Calculated properties

[r2SCAN meta-GGA] beta-MnO2 in P42/mnm, -0.5% biaxial strain in the (001) plane: theoretical smallest direct gap = 0.354 eV [measured: unstrained MnO2 (P42/mnm): band gap 0.26 eV (powder)]
[HSE06@PBE] BaAl2HfO6 in P4/mmm: theoretical smallest direct gap = 4.369 eV
[DFT (PBEsol)] Y2ScGaN4 in R-3m: theoretical smallest direct gap = 1.338 eV
[DFT (PBE)] ordered Hf0.5Zr0.5Se2 in P2_1/m, uniaxial strain ε = -3% along [100]: theoretical smallest direct gap = 0.792 eV
[HSE06@PBE] Tl2As2SnS6 in P-3, uniaxial strain ε = +1% along [0001]: theoretical smallest direct gap = 1.791 eV [measured: unstrained Tl2As2SnS6 (P-3): band gap 1.68 eV (powder, diffuse reflectance)]
[DFT-LDA] NaZnAs in P4/nmm, +1.5% biaxial strain in the (001) plane: theoretical smallest direct gap = 0.573 eV
[DFT (PBEsol)] BaPbZr2O6 in Pmm2, biaxial ε_∥ = +1.5%, (100) plane: theoretical smallest direct gap = 3.584 eV
[LAK] GeBiSbTe4, 2D slab: theoretical smallest direct gap = 1.027 eV
[WC] WSeTe, 2D slab: theoretical smallest direct gap = 1.446 eV
[HSE06 hybrid DFT] SrTiO3 in Amm2, at the lattice parameters of BaTiO3: theoretical smallest direct gap = 4.710 eV [measured: unstrained SrTiO3 (cubic perovskite): smallest direct gap 3.75 eV (Γ-Γ)]
[PBE+D3(BJ)] MgGeN2 in P3m1, -0.5% biaxial strain in the (0001) plane: theoretical smallest direct gap = 0.208 eV [measured: MgGeN2 (Pna21): band gap 4.28 eV (film, optical transmittance)]
[PBE0@PBE] pyrite-type SnO2 in Pa-3, +2% biaxial strain in the (111) plane: theoretical smallest direct gap = 2.122 eV [measured: unstrained SnO2 (tetragonal, P42/mnm): band gap 3.6 eV]